We ran r²SCAN+rVV10 on a (110) slab of rubidium lithium dysprosium bromide (Rb₂LiDyBr₆) (Fm-3m, No. 225) (outermost layer half a plane of Br, subsurface Rb₂LiDyBr₂, from the bulk band edges) (remark: 4f levels left out) and found that its E_vac − E_CBM is 2.65 eV. We ran HSE06 on a (001) slab of hafnium zirconium oxide (Hf₇ZrO₁₆) (P1, No. 1) (outermost layer 2 O, subsurface 2 O, 2 Hf, 2 Hf, 2 O, 2 O, 2 O, 2 O and 2 Hf, from the bulk band edges) and found that its E_vac − E_CBM is 2.77 eV. When a nickel atom occupying a scandium lattice site (Ni_Sc) in brownmillerite Sr₂ScGaO₅ is calculated with r²SCAN with HSE06 band edges, the (+1/0) CTL above the VBM is 0.83 eV, the (+1/0) CTL below the CBM is 3.68 eV, the (0/−1) CTL above the VBM is 2.09 eV and the (0/−1) CTL below the CBM is 2.41 eV. When a (10-11) slab of Ba-Sn compound BaSn₂ (P-3m1, No. 164) (outermost layer Sn, subsurface Ba) is calculated with r2SCAN, the work function Φ is 3.40 eV. When interstitial H in 2H-MoSe2 (P63/mmc) is calculated with HSE06, the full width at half maximum of the emission band at 300 K for hole capture at charge 0 is 0.37 eV. We ran r²SCAN+rVV10 with HSE06 band edges on a fluorine atom occupying a sulfur lattice site (F_S) in Hf₂TeS₆ (C2/m, No. 12) (site 4i at 0.49 0 0.74, in the growth that favours it most) (remark: further charges may be stable) and found that its defect formation enthalpy with the Fermi energy at midgap is 0.83 eV. We ran r²SCAN+rVV10 on TlCaSCl (R3m, No. 160) and found that its average volume per atom is 27.5 A^3/atom. We ran r²SCAN+rVV10 on a (10-1) slab of gold ruthenium telluride (AuRuTe₄) (P2/m, No. 10) (outermost layer Te, subsurface Au and, on the other side, outermost layer Te, subsurface Ru) and found that its mean surface excess energy per unit area is 0.70 J/m² and its half the trace of the mean surface stress tensor (tensile positive) is 0.7 N/m. We ran r2SCAN on a (112) slab of Y-Ag-Au-Al compound Y₂AgAu₃Al₄ (P-4m2, No. 115) (outermost layer AuAl, subsurface Y₂AgAuAl₂) and found that its work function Φ is 4.14 eV. We ran r²SCAN+U on a random alloy of LuNi0.75Rh0.25O3 (Pnma) and found that its enthalpy of mixing is -9.0 meV per atom, its regular solution parameter Ω is -0.240 eV per shared site, its net spin magnetization is 0.15 μ_B/atom, its volumetric mass density is 9.16 g/cm^3 and its excess volume relative to Vegard's law is 1.3 %. We ran r2SCAN on a neutral vacant vanadium site (Va_V) in alpha-zinc pyrovanadate (V-rich) and found that its E_form is 12.10 eV. When a (01-12) slab of magnesium iridium fluoride (MgIrF₆) (R-3, No. 148) (outermost layer half a plane of F, subsurface 2 F and MgIr, from the bulk band edges) is calculated with r2SCAN, the E_vac − E_CBM is 7.08 eV. When a fluorine atom occupying a sulfur lattice site (F_S) in magnesium cadmium sulfide (MgCd₂S₃) (Imm2, No. 44) (site 2b at 0 0.5 0.27, in the growth that favours it most) is calculated with r²SCAN with HSE06 band edges (remark: further charges may be stable), the defect formation enthalpy with the Fermi energy at midgap is 0.92 eV. When the (100) surface of Ni (Fm-3m) (ending in Ni over Ni) is calculated with r2SCAN, the isotropic surface stress f (tensile positive) is 2.2 N/m. We ran r²SCAN with HSE06 band edges on a vacant scandium site (Va_Sc) in rhombohedral copper scandium oxide (remark: further charges may be stable) and found that its (−2/−3) CTL above the VBM is 0.90 eV and its (−2/−3) CTL below the CBM is 2.70 eV. When a zinc-on-nitrogen antisite defect (Zn_N) in zinc vanadium nitride (Zn₂VN₃) (Cmc2₁, No. 36) (site 4a at 0 0.35 0.85) is calculated with HSE06 (remark: further charges may be stable), the (+3/+2) CTL above the VBM is 0.83 eV, the (+3/+2) CTL below the CBM is 1.52 eV, the (+2/+1) CTL above the VBM is 1.48 eV, the (+2/+1) CTL below the CBM is 0.87 eV, the (+1/0) CTL above the VBM is 1.94 eV and the (+1/0) CTL below the CBM is 0.41 eV. When a (0001)-oriented β-yttrium trialuminide surface (R-3m, No. 166) (outermost layer Y, subsurface 3 Al) is calculated with r2SCAN, the work function Φ is 3.95 eV. When Sn on Sr's site in SrSnTeO6 (P312) is calculated with r²SCAN with HSE06 band edges (remark: further charges may be stable), the (+2/0) CTL above the VBM is 2.17 eV and the (+2/0) CTL below the CBM is 2.42 eV. When Sb(TeO₃)Cl (Pnma, No. 62) is calculated with r²SCAN+rVV10, the exfoliation energy is 36.7 meV/Å^2, the E_exf is 119 meV per atom and the monolayer ionization energy is 6.64 eV. We ran r2SCAN on the random-alloy phase of ZnSi(As₀.₂₅P₀.₇₅)₂ (I-42d, No. 122) and found that its average volume per atom is 19.5 A^3/atom. We ran r²SCAN with HSE06 band edges on a vacant silicon site (Va_Si) in 2H-carborundum and found that its unpaired-electron count n_unp at a net charge of +2 is 0.00, its unpaired-electron count n_unp at a net charge of +1 is 1, its unpaired-electron count n_unp at a net charge of -1 is 3, its unpaired-electron count n_unp at a net charge of -2 is 2, its unpaired-electron count n_unp at a net charge of -3 is 1 and its unpaired-electron count n_unp at a net charge of -4 is 0.00. We ran HSE06 on a fluorine atom occupying an oxygen lattice site (F_O) in Cs₃Y(PO₄)₂ (P2₁, No. 4) (site 2a at 0.43 0.32 0.99) and found that its (+1/−1) CTL above the VBM is 4.20 eV and its (+1/−1) CTL below the CBM is 2.05 eV. When the (001) surface of MnAlF5 (Cmcm) (ending in half a plane of Mn over 2 F, from the bulk band edges) is calculated with HSE06, the E_vac − E_CBM is 2.32 eV. When the silicon-chlorine pair (Si_Al–Cl_O) in alpha-aluminium oxide is calculated with HSE06 (remark: Cl_O–Si_Al(-2) has rearranged away from the named sites; the host may rearrange around Cl_O–Si_Al(-2)), the (−1/−2) CTL above the VBM is 7.56 eV and the (−1/−2) CTL below the CBM is 0.54 eV. We ran HSE06 on a fluorine atom occupying a sulfur lattice site (F_S) in silver beryllium tin sulfide (Ag₂BeSnS₄) (I-4, No. 82) and found that its (+1/0) CTL above the VBM is 1.08 eV, its (+1/0) CTL below the CBM is 1.00 eV, its (0/−1) CTL above the VBM is 1.13 eV and its (0/−1) CTL below the CBM is 0.95 eV. When a (131) slab of barium palladium antimonide (BaPdSb₂) (Cmcm, No. 63) (outermost layer Pd, subsurface Sb) is calculated with r²SCAN+rVV10, the work function Φ is 3.77 eV. When the (01-111) surface of rhombohedral Sb2Se3 (R-3m) (ending in Se (out of SbSe) over Sb (out of SbSe) and Se, from the bulk band edges) is calculated with r²SCAN+rVV10, the IP is 4.65 eV. When Sb2Se3 (orthorhombic, Pbnm setting, Pnma) is measured, the ionisation energy is 5.13 eV ((100) face, XPS valence band edge and secondary electron cut-off). We ran HSE06 on Hf on In's site next to interstitial H in bixbyite In2O3 (Ia-3) and found that its spin magnetic moment in the +2 charge state is 0 μ_B. We ran r²SCAN+rVV10 on the random-alloy phase of Hg₀.₅Mn₀.₅Se (F-43m, No. 216) and found that its ΔE_f is -0.56 eV/atom. When the vacancy-silicon pair (Va_N–Si_N) in β-trisilicon tetranitride is calculated with r2SCAN (remark: Si_N–v_N(-4) may not be converged; at or just beyond a band edge in HSE06), the (−3/−4) CTL above the VBM is 5.11 eV. We ran r2SCAN on a random alloy of Sr2Cu0.75Pd0.25O3 (Immm) and found that its enthalpy of mixing is -3.8 meV per atom, its regular solution parameter Ω is -0.121 eV per shared site, its net spin magnetization is 0.00 μ_B/atom, its volumetric mass density is 5.63 g/cm^3 and its excess volume relative to Vegard's law is 0.0 %. When a (11-20) slab of Ca-Au compound Ca₃Au₄ (R-3, No. 148) (outermost layer half a plane of Au, subsurface Ca) is calculated with r2SCAN, the isotropic surface stress f (tensile positive) is 0.3 N/m.